Calculations on a neutral tin-site vacancy (V_Sn) (site 1 of 2) in In2 Ir5 Sn5 (No. 107) (36-atom cell, from the pure elements) with DFT-PBEsol yield a formation energy of 3.3 eV.
Calculations on a Hf1 N6 Y5(010) slab (No. 12) (15.2 Å film) with DFT-HSE06 yield a work function of 2.5 eV.
With DFT-HSE06, we obtain for an Ag1 Cu1 F6(11-20) slab (No. 148) (5.2 Å film) a magnetic moment of 0.0 μB per atom.
Calculations on an atomically thin sheet of S1 Se1 Sn1 (No. 12) (2 layers) with r2SCAN+D3(BJ)-ATM yield a cleavage energy of 0.2 J/m^2.
With HISS+SOC, we obtain for a Br1 N1 Zn2(100) slab (No. 33) (12.4 Å film) a calculated E_gap of 3.4 eV. When bulk Br1 N1 Zn2 (Pna21) is measured, the band gap is 3.28 eV.
With DFT-r2SCAN, we obtain for a neutral interstitial hydrogen atom (H_i) in C1 Cr1 N1 Zr1 (No. 160) (28-atom cell, from the pure elements) (remark: not the ground state) a formation energy of 0.8 eV.
With DFT (LDA), we obtain for a thin (110)-oriented layer of Al1 Au2 (about 10 Å thick, with Cu for the outermost Au) a work function of 4.7 eV.
With optPBE-vdW, we obtain for a neutral tungsten-site vacancy (V_W) (6-fold site) in Ag1 O8 W2 Y1 (No. 12) (24-atom cell) (remark: doubtful) a calculated largest energy gap near the Fermi level of 1.780 eV.
With DD-r2SCANH, we obtain for a substitutional indium impurity at the silicon site (In_Si) in tetragonal SiS2 (No. 122) (1 in 16) (remark: doubtful: the k-mesh, or the interpolation on it, may be too coarse) a calculated largest energy gap near the Fermi level of 3.995 eV and a calculated E_gap (HOMO-LUMO) of 0.638 eV.
Calculations on an Au1 Pt1 Rh1 Ti1(100) slab (No. 119) (11.9 Å film) with vdW-DF3-opt1 yield a work function of 4.9 eV.
Calculations on a Co1 Pt2 Zr1(100) slab (No. 139) (5.8 Å film) with r2SCAN+rVV10 yield an average DOS within approximately ±0.2 eV of the Fermi level of 0.882 states/eV per atom, a degree of spin polarisation around EF of -10.46 % and a maximum spin magnetic moment on a single atom of 2.115 Bohr magnetons.
With DFT-PBEsol, we obtain for a Nb1 Pd2(100) slab (No. 139) (6.7 Å film) a work function of 4.5 eV.
Calculations on Hf substituting for Nb in KNbO3 (P4mm) (1 in 6) with DFT-PBEsol (remark: doubtful: the moment doesn't fit the electron count, so bands are partly filled on this k-mesh) yield a net magnetic moment of the simulation cell (spin only) of 0.500 Bohr magnetons and a maximum spin magnetic moment on a single atom of 0.046 Bohr magnetons.
Calculations on a neutral nitrogen-site vacancy (V_N) (next to 4 W) in Mo1 N6 Ta2 W3 (No. 156) (48-atom cell, from the pure elements) with DFT-PBEsol yield a formation energy of 1.3 eV.
Calculations on a Nb3 O8 Ta1(001) slab (No. 71) (10.5 Å film) with optPBE-vdW yield a work function of 4.0 eV.
With DFT-HSE06, we obtain for an Ag4 Cu1(101) slab (No. 129) (11.3 Å film) an average DOS within approximately ±0.2 eV of the Fermi level of 0.232 states/eV per atom.
With DFT-r2SCAN, we obtain for a N1 O1 Zr4(110) slab (No. 109) (10.7 Å film) an average DOS within approximately ±0.2 eV of the Fermi level of 0.924 states/eV per atom.
Calculations on a substitutional phosphorus impurity at the bismuth site (P_Bi) in Au1 Bi2 Pd3 Sb6 (No. 148) (1 in 8) with DFT-PBEsol yield a substitution energy E_sub of 0.0 eV.
With DFT-r2SCAN, we obtain for a neutral Cu vacancy in Co2CuAl2 (I4/mmm) (25-atom cell, from the pure elements) (remark: doubtful: it includes the strain energy of another functional's geometry) a formation energy of 0.4 eV.
With DFT-r2SCAN, we obtain for the (010) surface of RbNbS3 (Cmc21) (18.2 Å film) a work function of 4.7 eV.
With DFT-PBEsol, we obtain for a Cu1 Pt2(001) slab (No. 63) (3.9 Å film) an average DOS within approximately ±0.2 eV of the Fermi level of 1.291 states/eV per atom.
With SevenNet-l3i5 (machine-learned potential), we obtain for a Cs1 I1 O6 Ti1(11-20) slab (No. 149) (5.2 Å film) a surface formation energy of 0.4 J/m^2.
With r2SCAN+D3(BJ), we obtain for a sheet of CuSe2Cl (P21/c) (3 layers) an IP of 5.7 eV.
With PET-OMat-S (machine-learned potential), we obtain for a neutral platinum-on-nickel antisite (Pt_Ni) (next to 4 Ni and 8 Pt) in Mo1 Ni3 Pt4 (No. 12) (32-atom cell, from the pure elements) a formation energy of 0.1 eV.
With vdW-DF2, we obtain for La3IrNi2Sn3 (P31m) an average DOS within approximately ±0.4 eV of the Fermi level of 0.521 states/eV per atom.
Calculations on a neutral silver-site vacancy (V_Ag) in Ag2 Al1 Y3 (No. 164) (36-atom cell, from the pure elements) with PET-MAD-S 1.6 (machine-learned potential) yield a formation energy of 1.2 eV.
Calculations on Se substituting for S (6-fold site) in Ta3S4 (P63/m) (1 in 16) with PET-OMAD-S (machine-learned potential) yield a substitution energy E_sub of 0.9 eV.
Calculations on Cl6 Cs1 Na1 Rb1 Y1 (No. 216) with DFT (LDA) yield a conduction-band effective mass of 1.12 m0.
With r2SCAN0, we obtain for Ca1 H2 (No. 225) a calculated E_gap of 2.0 eV.
With MS0, we obtain for a thin (0001)-oriented layer of Al3 Cr1 (about 9 Å thick, with In for the outermost Al) a calculated E_gap of 0.0 eV.
Calculations on the (001) surface of UMoC2 (Pnma) (11.0 Å film) with DFT-PBEsol yield a work function of 4.8 eV.
With DFT-r2SCAN, we obtain for a neutral Si vacancy in ZrFe10Si2 (C2/m) (26-atom cell, from the pure elements) a formation energy of 3.5 eV.